We ran PBE0 on InAl5SbAs5 (P3m1) (at p = 1 GPa) and found that its threshold energy for strong absorption (10 per micrometer) is 3.678 eV, its optical reflectance for 589 nm light is 25.33 %, its refractive index at 589 nm is 3.026, its absorption index k at 589 nm is 0.003, its refractive index at 193 nm is 2.137 and its absorption index k at 193 nm is 2.933.
When AgAlSe2 (P-4m2) (+3% biaxial strain in the (001) plane) is calculated with DFT-PBEsol, the threshold energy for strong absorption (10 per micrometer) is 2.261 eV, the optical reflectance for 589 nm light is 25.13 %, the refractive index at 589 nm is 2.942, the absorption index k at 589 nm is 0.423, the refractive index at 193 nm is 2.103 and the absorption index k at 193 nm is 2.088. As measured, unstrained AgAlSe2 (chalcopyrite, I-42d) has a refractive index of 2.47.
When Mg6TiSe8 (Fm-3m) is calculated with DFT-HSE06, the threshold energy for strong absorption (10 per micrometer) is 2.129 eV, the optical reflectance for 589 nm light is 28.22 %, the refractive index at 589 nm is 3.212, the absorption index k at 589 nm is 0.398, the refractive index at 193 nm is 2.985 and the absorption index k at 193 nm is 1.899.
We ran DFT-HSE06 on MnGaNO (Pca2_1) (using the ZnGaNO cell parameters) and found that its threshold energy for strong absorption (10 per micrometer) is 4.870 eV, its refractive index at 589 nm is 2.220, its refractive index at 193 nm is 2.576 and its absorption index k at 193 nm is 0.598.
When tricalcium diphosphide (P6_3/mmc) is calculated with DFT-r2SCAN, the threshold energy for strong absorption (10 per micrometer) is 2.573 eV, the optical reflectance for 589 nm light is 24.13 %, the refractive index at 589 nm is 2.922, the absorption index k at 589 nm is 0.150, the refractive index at 193 nm is 1.388 and the absorption index k at 193 nm is 1.456.
When germanium(IV) oxide (Ama2) is calculated with mBJ, the threshold energy for strong absorption (10 per micrometer) is 7.186 eV, the optical reflectance for 589 nm light is 3.687 %, the refractive index at 589 nm is 1.475, the absorption index k at 589 nm is 0.000, the refractive index at 193 nm is 1.668 and the absorption index k at 193 nm is 0.000. In the lab, GeO2 (amorphous) shows a refractive index of 1.608 (at 589 nm, 293 K).
We ran MGGAC on In4AlP4Sb (Imm2) and found that its threshold energy for strong absorption (10 per micrometer) is 2.921 eV, its optical reflectance for 589 nm light is 27.68 %, its refractive index at 589 nm is 3.213, its absorption index k at 589 nm is 0.141, its refractive index at 193 nm is 1.517 and its absorption index k at 193 nm is 2.488.
When PbFCl-type bismuth(III) oxybromide ((001) biaxial strain, ε = -3%) is calculated with MN15, the threshold energy for strong absorption (10 per micrometer) is 6.083 eV, the optical reflectance for 589 nm light is 15.02 %, the refractive index at 589 nm is 2.266, the absorption index k at 589 nm is 0.000, the refractive index at 193 nm is 3.661 and the absorption index k at 193 nm is 0.799. As measured, BiOBr (layered BiOBr, P4/nmm) has a refractive index of 2.2 (nanostructure, at 1550 nm, in the basal plane, spectral ellipsometry).
When ZnN6 (C2) (at p = 4 GPa) is calculated with DFT-HSE06, the threshold energy for strong absorption (10 per micrometer) is 4.659 eV, the optical reflectance for 589 nm light is 12.09 %, the refractive index at 589 nm is 2.066, the absorption index k at 589 nm is 0.000, the refractive index at 193 nm is 3.038 and the absorption index k at 193 nm is 1.361.
We ran DFT-r2SCAN on calcium fluoride hydride (F-43m) and found that its threshold energy for strong absorption (10 per micrometer) is 5.536 eV, its optical reflectance for 589 nm light is 6.372 %, its refractive index at 589 nm is 1.675, its absorption index k at 589 nm is 0.000, its refractive index at 193 nm is 1.725 and its absorption index k at 193 nm is 0.656.
We ran DFT-PBEsol on HfZrMo4O16 (C2) and found that its threshold energy for strong absorption (10 per micrometer) is 3.336 eV, its refractive index at 589 nm is 2.599, its absorption index k at 589 nm is 0.000 and its refractive index at 193 nm is 2.155.
When Li2TaBiO6 (R3) ([0001]–[11-20] shear strain: +4.5%) is calculated with DFT-HSE06, the threshold energy for strong absorption (10 per micrometer) is 3.543 eV, the optical reflectance for 589 nm light is 15.73 %, the refractive index at 589 nm is 2.314, the absorption index k at 589 nm is 0.000, the refractive index at 193 nm is 2.672 and the absorption index k at 193 nm is 0.534.
When LiSeAsS (Cm) ((100) biaxial strain, ε = +1%) is calculated with MN12-SX, the threshold energy for strong absorption (10 per micrometer) is 1.138 eV, the optical reflectance for 589 nm light is 34.48 %, the refractive index at 589 nm is 2.679, the absorption index k at 589 nm is 1.680, the refractive index at 193 nm is 2.011 and the absorption index k at 193 nm is 1.360.
We ran DFT-HSE06 on Tl2RbAsF6 (Fm-3m) and found that its threshold energy for strong absorption (10 per micrometer) is 6.514 eV, its optical reflectance for 589 nm light is 6.325 %, its refractive index at 589 nm is 1.672, its absorption index k at 589 nm is 0.000, its refractive index at 193 nm is 2.283 and its absorption index k at 193 nm is 0.095.
When MgCd2HgS4 (I-42m) (+0.8% [100] uniaxial strain) is calculated with revTPSS, the threshold energy for strong absorption (10 per micrometer) is 2.751 eV, the optical reflectance for 589 nm light is 20.90 %, the refractive index at 589 nm is 2.656, the absorption index k at 589 nm is 0.256, the refractive index at 193 nm is 2.167 and the absorption index k at 193 nm is 1.598.
We ran DFT-HSE06 on InAl4BP6 (Cm) and found that its threshold energy for strong absorption (10 per micrometer) is 3.733 eV, its optical reflectance for 589 nm light is 25.43 %, its refractive index at 589 nm is 3.034, its absorption index k at 589 nm is 0.027, its refractive index at 193 nm is 2.180 and its absorption index k at 193 nm is 3.179.